CdBrCl (Pmm2) was studied in SevenNet-l3i5+D3(BJ) (machine-learned potential), where its mean atomic volume equals 30.9 Å^3/atom. Within DFT (PBE), Ta4HfNbC6 (Cmmm) is found to have a mean atomic volume of 11.4 Å^3/atom. Cd3SeTe2 (P3m1) was studied in DFT (PBE), where its mean atomic volume equals 34.0 Å^3/atom. Li2Ca2PAs (Pmm2) was studied in DFT (PBE), where its mean atomic volume equals 21.0 Å^3/atom. rocksalt barium selenide (Fm-3m) was studied in PET-OMat-S (machine-learned potential), where its mean atomic volume equals 37.4 Å^3/atom. Experimentally, BaSe (Fm-3m) has a volume of 35.94 Å³/atom (diffraction). Within PET-OMAD-S (machine-learned potential), AlAg (P4/mmm) is found to have a mean atomic volume of 16.1 Å^3/atom. In the lab, AlAg (R-3m) shows a volume of 17.18 Å³/atom (diffraction). Within PW91, Mg2InGa3O8 (R-3m) is found to have a mean atomic volume of 11.6 Å^3/atom. Within DFT (PBEsol), WMoSi4 (C2/m) is found to have a mean atomic volume of 13.3 Å^3/atom. Cs3TaO8 (I-42m) was studied in DFT-LDA, where its mean atomic volume equals 17.3 Å^3/atom. PbSi3GeC5 (R3m) was studied in DFT (PBEsol), where its mean atomic volume equals 12.0 Å^3/atom. Within DFT (PBEsol), SnPbZrTiO6 (Imm2) is found to have a mean atomic volume of 13.4 Å^3/atom. Ti3Nb2C2N3 (Imm2) was studied in PET-OMat-S (machine-learned potential), where its mean atomic volume equals 10.4 Å^3/atom. SnGe2Te2Se (P1) was studied in DFT (PBEsol), where its mean atomic volume equals 26.7 Å^3/atom. MoW3S8 (R3m) was studied in SevenNet-0+D3(BJ) (machine-learned potential), where its mean atomic volume equals 17.3 Å^3/atom. Within MACE-MPA-0 (machine-learned potential), Ge3SnSi2N8 (Pm) is found to have a mean atomic volume of 12.6 Å^3/atom. Sn4SiGe3O16 (Imm2) was studied in DFT (PBE), where its mean atomic volume equals 11.0 Å^3/atom. Lu2Co3Ru3B4 (Cmmm) was studied in DFT (PBE), where its mean atomic volume equals 12.0 Å^3/atom. GeSn3Si2N8 (Pm) was studied in DFT (PBE), where its mean atomic volume equals 14.1 Å^3/atom. Within revPBE+D3(BJ), Ga2PAs (Pmn2_1) is found to have a mean atomic volume of 21.6 Å^3/atom. Within PET-MAD-S 1.6 (machine-learned potential), SrCdSi3 (I4mm) is found to have a mean atomic volume of 21.1 Å^3/atom. In3AlGa2N6 (P31m) was studied in r2SCAN meta-GGA, where its mean atomic volume equals 13.3 Å^3/atom. PbSiC2 (P-4m2) was studied in MACE-MPA-0 (machine-learned potential), where its mean atomic volume equals 14.5 Å^3/atom. Al2NP (Pmc21) was studied in DFT (PBE), where its mean atomic volume equals 15.0 Å^3/atom. Within SevenNet-0 (machine-learned potential), CsK3P2O6F2 (Pmn2_1) is found to have a mean atomic volume of 18.7 Å^3/atom. Al2AsSb (Cm) was studied in SCAN, where its mean atomic volume equals 26.0 Å^3/atom. Within DFT (PBEsol), Pt2Ge3 (Pnma) is found to have a mean atomic volume of 17.3 Å^3/atom. Cu2InGaO4 (P-3m1) was studied in DFT (PBEsol), where its mean atomic volume equals 12.3 Å^3/atom. Within r2SCAN meta-GGA, half-Heusler LuNiSb (F-43m) is found to have a mean atomic volume of 20.1 Å^3/atom. In the lab, it shows a volume of 20.04 Å³/atom (diffraction). Within DFT (PBE), SnSiO4 (P2_1/c) is found to have a mean atomic volume of 10.1 Å^3/atom. Within DFT (PBE), SnGeO4 (Pmn2_1) is found to have a mean atomic volume of 11.2 Å^3/atom. Co2Pd (P-3m1) was studied in PET-OMat-S (machine-learned potential), where its mean atomic volume equals 12.6 Å^3/atom. Within r²SCAN+rVV10, CeCo2Si2 (I4/mmm) is found to have a mean atomic volume of 14.8 Å^3/atom. When it is measured, the volume is 15.34 Å³/atom (diffraction).